With G0W0 with spin-orbit coupling, we obtain for Sb2Te3 [C2/m] a calculated electronic band gap of 0.50 eV. Experiment gives Sb2Te3 (rhombohedral, R-3m) a band gap of 0.3 eV.

Calculations on monoclinic FeGe$_{8}$As$_{7}$Te$_{20}$ [Cm] (spin polarization neglected) with r2SCAN+rVV10 yield a calculated electronic band gap of 0.00 eV.

With r2SCAN, we obtain for Mg3ZnN [Pm-3m] a calculated electronic band gap of 0.00 eV.

With HSE06, we obtain for Sr4PtO6 [R-3c] a calculated electronic band gap of 3.97 eV.

Calculations on trigonal Ga$_{2}$S$_{3}$ [P$\bar{3}$m1] with HSE06 yield a calculated electronic band gap of 1.01 eV. In experiments on Ga2S3 (α, monoclinic, Cc), the optical gap is 3.44 eV.

With HSE06, we obtain for orthorhombic AlTeBr [Pnnm] a calculated electronic band gap of 3.68 eV.

With HSE06, we obtain for orthorhombic CuNa$_{2}$P [Cmcm] a calculated electronic band gap of 1.31 eV.

Calculations on triclinic Al$_{8}$In$_{3}$MnSb$_{12}$ [P1] with HSE06 yield a calculated electronic band gap of 0.00 eV.

With DD-r2SCANH with spin-orbit coupling, we obtain for CaY2BeO5 [Pna21] a calculated electronic band gap of 6.86 eV.

Calculations on 2H-ZnS with HSE06 yield a calculated electronic band gap of 3.49 eV. Experiment gives it a band gap of 3.91 eV (2H, 2 K, gap at Gamma).

With HSE06, we obtain for monoclinic Sc$_{2}$GeTe$_{4}$ [C2/m] a calculated electronic band gap of 1.37 eV.

With r2SCAN, we obtain for Eu4As2O [I4/mmm] a calculated electronic band gap of 0.00 eV.

With HSE06, we obtain for orthorhombic VCaNaO$_{4}$ [Cmcm] a calculated electronic band gap of 5.32 eV.

With r2SCAN, we obtain for tetragonal Mg$_{3}$Ca$_{4}$ [I4/mmm] a calculated electronic band gap of 0.00 eV.

With HSE06, we obtain for Ruddlesden–Popper Al$_{2}$Nd$_{2}$SrO$_{7}$ (remark: 4f levels left out) a calculated electronic band gap of 4.82 eV.

With r2SCANh, we obtain for orthorhombic Ti$_{7}$InO$_{16}$ [Immm] a calculated electronic band gap of 0.00 eV.

Calculations on cubic Ni$_{3}$Hf$_{3}$Sb$_{4}$ [I$\bar{4}$3d] with HSE06 yield a calculated electronic band gap of 0.78 eV.

Calculations on rhombohedral AlCd$_{2}$BiO$_{6}$ [R3] with HSE06 yield a calculated electronic band gap of 2.20 eV.

With HSE06, we obtain for orthorhombic GaLiSe$_{2}$ [Pna2$_{1}$] a calculated electronic band gap of 3.26 eV. In experiments on it, the band gap is 3.3 eV (powder, diffuse reflectance).

Calculations on tetragonal Ga$_{2}$Mg$_{2}$SrN$_{4}$ [P4/m] with G0W0 with spin-orbit coupling yield a calculated electronic band gap of 3.20 eV.

Calculations on orthorhombic AuTa$_{5}$ [Cmmm] with PBEsol yield a calculated electronic band gap of 0.00 eV.

With HSE06, we obtain for tetragonal NbLaN$_{2}$ [P4/nmm] a calculated electronic band gap of 0.00 eV.

With r2SCAN+U, we obtain for orthorhombic VMnO$_{4}$ [Imma] a calculated electronic band gap of 1.58 eV.

With HSE06, we obtain for trigonal AlGeTe$_{3}$ [P$\bar{3}$1m] a calculated electronic band gap of 1.71 eV.